{"compound": "Mo3O6V", "space_group": "#146", "method": "r2SCAN+U", "magnetic moment [μB/atom]": 0.10}
{"compound": "chalcopyrite BCuSe2", "method": "r2SCANh", "magnetic moment [μB/atom]": 0.00}
{"compound": "ZnAlSbTe", "space_group": "R3m", "method": "r2SCAN+rVV10", "energy of the cheapest swap of two unlike atoms [eV]": 0.44}
{"compound": "CdSb2", "space_group": "#98", "method": "r2SCAN+rVV10", "volume [Å³/atom]": 31.5}
{"compound": "BaFe2O5Y", "space_group": "#51", "method": "r2SCAN+U", "volume [Å³/atom]": 13.0, "measured": "volume 12.89 Å³/atom (diffraction)"}
{"compound": "TlBaAg2Te4", "space_group": "I4mm", "system": "(001) surface", "method": "r2SCAN meta-GGA", "surface energy [J/m2]": 0.19}
{"compound": "Bi2GeTe4 (0001) surface", "space_group": "#166", "system": "slab: large", "method": "the study of adsorption in HSE06 (starting from r2SCAN+rVV10's structures)", "adsorption energy of H by HSE06 [eV]": 1.29}
{"compound": "La3O6Sn", "space_group": "#146", "method": "r2SCAN meta-GGA", "density [g/cm³]": 6.00, "cohesive energy [eV/atom]": 6.34}
{"compound": "AlAuS4Zn2", "space_group": "#121", "method": "r2SCAN meta-GGA", "electronic permittivity by r2SCAN": 6.08}
{"compound": "Cr3GeN", "space_group": "#113", "system": "neutral vacancy on the N sublattice, at the N-rich extreme", "method": "DFT (PBEsol)", "formation energy [eV]": 2.84}
{"compound": "AsGaSZn", "space_group": "#160", "method": "DFT (PBEsol)", "shear modulus [GPa]": 39, "Young's modulus [GPa]": 99}
{"compound": "Cd4Cu8Se8Sn3TaTe8", "space_group": "#44", "method": "r2SCAN+rVV10", "density [g/cm³]": 6.13, "energy above competing phases [meV/atom]": 106, "cohesive energy [eV/atom]": 3.39}
{"compound": "TlSn2Br5", "space_group": "I4/mcm", "method": "r2SCAN+rVV10", "bulk modulus [GPa]": 19}
{"compound": "Al4CoCu3", "space_group": "#229", "method": "r2SCAN meta-GGA", "mean energy of a set of vacancies [eV]": 0.26}
{"compound": "1T-TiSe2", "space_group": "P-3m1", "method": "optB88-vdW", "density [g/cm³]": 5.14, "energy above competing phases [meV/atom]": -37, "states at Fermi level [per eV per atom]": 0.30, "measured": "density 5.26 g/cm³ (hexagonal)"}
{"compound": "Mn5Rh", "space_group": "#65", "method": "r2SCAN meta-GGA", "density [g/cm³]": 7.39, "energy above competing phases [meV/atom]": 22, "cohesive energy [eV/atom]": 3.80, "states at Fermi level [per eV per atom]": 0.52}
{"compound": "GdPt2Sn (10-13) surface", "space_group": "#194", "system": "slab: large", "method": "learned potential, on a structure that it relaxed and DFT didn't", "adsorption energy of H by a learned potential, on a structure that it relaxed and DFT didn't [eV]": -0.58, "adsorption energy of N by a learned potential, on a structure that it relaxed and DFT didn't [eV]": -0.36, "adsorption energy of H less that of N by a learned potential, on a structure that it relaxed and DFT didn't [eV]": -0.22}
{"compound": "P2Se3", "space_group": "#14", "method": "r2SCAN+rVV10", "shear modulus [GPa]": 12, "Young's modulus [GPa]": 31}
{"compound": "AgRhTe4 (100) surface", "space_group": "#10", "method": "RPBE", "remark": "relaxed again to a volume 11% larger than its try's", "adsorption energy of OH by RPBE [eV]": 0.51, "adsorption energy of OOH by RPBE [eV]": 3.82, "adsorption energy of OH less that of OOH by RPBE [eV]": -3.315}
{"compound": "Ba3Bi2Se6", "space_group": "#12", "method": "r2SCAN+rVV10", "volume [Å³/atom]": 32.8}
{"compound": "In2SiS3", "space_group": "P-1", "method": "optB86b-vdW", "volume [Å³/atom]": 25.1}
{"compound": "O6Sr2TeZn", "space_group": "#14", "method": "r2SCAN meta-GGA", "volume [Å³/atom]": 12.6}
{"compound": "Co12Ga3Ge", "space_group": "R-3m", "method": "r2SCAN meta-GGA", "magnetic moment [μB/atom]": 1.23}
{"compound": "AlLu2Ni2 (001) surface", "space_group": "#71", "system": "NM calculation", "method": "r2SCAN meta-GGA", "work function [eV]": 2.53}
{"compound": "Mg5AgGa2", "space_group": "Pbam", "method": "r2SCAN meta-GGA", "bulk modulus [GPa]": 52}
{"compound": "Au3LaSn2", "space_group": "#71", "method": "r2SCAN meta-GGA", "calculated band gap [eV]": 0.00}
{"compound": "BaY2NiO5", "space_group": "Immm", "method": "r2SCAN meta-GGA", "magnetic moment [μB/atom]": 0.00}
{"compound": "C2O6Ti (010) surface", "space_group": "#14", "method": "r2SCAN+rVV10", "surface energy [J/m2]": 0.92}
{"compound": "ordered Cd0.5Zn0.5SiAs2", "space_group": "#82", "system": "substitutional Cu on the Zn site", "method": "the study of a defect (r2SCAN, against HSE06's band edges)", "defect's formation energy in mid-gap, under the growth that favours it [eV]": -0.05, "defect's formation energy in mid-gap on its cheapest site, under the growth that favours it [eV]": -0.05}
{"compound": "Al4Ba3Zn", "space_group": "#186", "method": "r2SCAN meta-GGA", "formation energy [eV/atom]": -0.29}
{"compound": "AgInPt2", "space_group": "#123", "method": "r2SCAN meta-GGA", "bulk modulus [GPa]": 174}
{"compound": "quadruple perovskite CeCu3Mn4O12 (100) surface", "system": "slab: large", "method": "r2SCAN meta-GGA", "adsorption energy of O by r2SCAN [eV]": 1.061}